Calculated properties

1. TiTaRu4Al2 (P4/mmm), neutral Ti vacancy, 32-atom cell, from the pure elements: LDA (remark: doubtful: it includes the strain energy of another functional's geometry) defect formation energy 5.65 eV
2. Mo3S2SeTe3 (Cm), sheet, 2 layers: HISS (remark: doubtful) electron affinity 4.79 eV
3. Y₃PdNiCuAl₃ (P3, #143), neutral Ni interstitial (Niᵢ), 27-atom supercell: r2SCAN+rVV10 density of states within about 0.4 eV of the Fermi level 0.602 states/eV per atom
4. ordered Rb₀.₅K₀.₅MgBi (P4mm, #99): GGA-PBEsol elastic constant C44 9.23 GPa, Poisson's ratio (Hill average) 0.242, longitudinal speed of sound in a polycrystal 2.793 km/s, transverse speed of sound in a polycrystal 1.629 km/s, elastic Debye temperature 165.8 K
5. (112̄0)-oriented Nb₂WCN₂ surface (P6̄m2, #187), 8.8 Å thick: r2SCAN+SOC work function 4.29 eV
6. BaMg2Ge2 (I4/mmm): r²SCAN volume 24.7 Å³/atom; vs measured: volume = 24.71 Å³/atom (diffraction)
7. MnFeB3 (Cmcm), (001) surface, 7.4 Å film: MACE-MPA-0 (machine-learned potential) surface energy 2.49 J/m2
8. Cd2SnS2Se (P3m1): PET-OMat-S (machine-learned potential) bulk modulus 58 GPa
9. PtAl3 (Pnma), (010) surface, 11.5 Å film: HSE work function 3.82 eV
10. ordered In₀.₅Ga₀.₅P₀.₅As₀.₅ (Pmm2, #25), N atom occupying a P lattice site (NP) (next to 2 Ga and 2 In), 1 out of 8: r²SCAN lattice constant a 4.018 Å, lattice constant b 4.048 Å, lattice constant c 11.51 Å, mean distance from the doped site to its 4 nearest neighbours 2.157 Å, change in volume per atom -3.113 %
11. AgC₂N₃ (Pnma, #62), Mg atom occupying an Ag lattice site (MgAg), 1 out of 8: r²SCAN lattice constant a 15.77 Å, lattice constant b 3.920 Å, lattice constant c 6.051 Å, mean distance from the doped site to its 2 nearest neighbours 2.003 Å, change in volume per atom 6.080 %
12. VWC₂ (P4/mmm, #123): GGA-PBEsol volume 9.6 Å³/atom